Simulation summary

## Mg2SiO4 (Fd-3m), biaxially strained by -3% in the (001) plane
GGA-PBE results
me*: 0.40 m₀

## rhombohedral KNbO3 (R3m), -2% uniaxial strain along [11-20]
GGA-PBEsol results
strain averaged over the two transverse directions: 0.719 %

## NbTaLi2O6 (Amm2)
PBE0@PBE results
theoretical band gap: 6.13 eV

## Nb3Hf2 (Fmmm), biaxially strained by +0.75% in the (100) plane
GGA-PBE results
DOS near EF (about ±0.2 eV): 1.580 states/eV per atom
energy relative to the unstrained structure: 0.432 meV atom⁻¹
⟨σ∥⟩ (tension positive): 0.837 GPa

## PtMn3N (P-4m2)
PET-OMat-S (machine-learned potential) results
average volume per atom: 12.6 Å³ per atom
observed: PtMn3N (Pm-3m): volume 12.53 Å³/atom (diffraction)

## NbW2VS8 (Pmm2), biaxially strained by +1.6% in the (010) plane
r2SCAN+D3(BJ)-ATM results
DOS near EF (about ±0.4 eV): 0.171 states/eV per atom
spin polarisation near the Fermi level: -38.00 %
maximum local spin moment: 1.076 μ_B

## ordered Ba0.5Sr0.5Pt5 (P6/mmm), +2% biaxial (0001) strain at constant perpendicular cell length
PET-MAD-S 1.6 (machine-learned potential) results
energy relative to the unstrained structure: 14.26 meV atom⁻¹
⟨σ∥⟩ (tension positive): 5.698 GPa

## AuCo2 (I4/mmm)
SevenNet-0 (machine-learned potential) results
formation enthalpy: 0.23 eV atom⁻¹

## Ga6P4SbAs (Pm), -3.6% biaxial strain in the (001) plane
MACE-MPA-0 (machine-learned potential) results
average volume per atom: 21.5 Å³ per atom

## TiSnSr2O6 (P4/mmm)
GGA-PBE results
average volume per atom: 13.0 Å³ per atom

## Zr6CoZn (Pm-3)
SevenNet-0 (machine-learned potential) results
compression modulus: 87 GPa

## MoTaS2Te2 (P3m1)
LDA+SOC results
DOS near EF (about ±0.2 eV): 0.504 states/eV per atom

## cubic TiBaO3 (Pm-3m), -4.5% biaxial (001) strain at constant perpendicular cell length
GGA-PBEsol results
me*: 0.53 m₀
observed: unstrained TiBaO3 (phase not stated): electron mass 10 m_e (smallest effective mass, slightly oxygen-deficient)

## Y4Sb2S3 (P-43m)
HSE results
theoretical smallest direct gap: 0.549 eV

## Al8YK (C2/m)
DFT-LDA results
DOS near EF (about ±0.2 eV): 0.296 states/eV per atom

## NbSe2, sheet
GGA-PBEsol results
workfunction: 5.58 eV

## W3MoS4Se4 (P3m1), +2.4% uniaxial strain along [1-100], other dimensions held
PBE+D3(BJ) results
remark: doubtful
me*: 0.65 m₀

## GeCSi6 (Cm)
GGA-PBEsol results
formation enthalpy: 0.18 eV atom⁻¹

## Nb4Te3 (R-3m)
GGA-PBE results
average volume per atom: 22.0 Å³ per atom

## Ge2SiN4 (R3m), +4.5% biaxial (11-20) strain at constant perpendicular cell length
GGA-PBEsol results
me*: 0.51 m₀

## nitratine (NaNO3), biaxially strained by -3% in the (0001) plane
PET-MAD-S 1.6 (machine-learned potential) results
energy relative to the unstrained structure: 5.378 meV atom⁻¹
⟨σ∥⟩ (tension positive): -2.462 GPa

## PbHfO3 (P4mm)
PET-MAD-S 1.6 (machine-learned potential) results
energy relative to the Pm-3m phase: -35.88 meV atom⁻¹

## NbTaK2O6 (P4/mmm)
HSE06@PBE results
theoretical band gap: 3.51 eV
observed: KTa0.5Nb0.5O3 (alloy): band gap 3.6 eV

## TiPBr, sheet, +1.5% uniaxial strain in its plane, at right angles to a shortest lattice vector
GGA-PBEsol results
energy relative to the unstrained structure: 2.775 meV atom⁻¹
in-plane uniaxial stress (+ tensile, − compressive): 2.076 N/m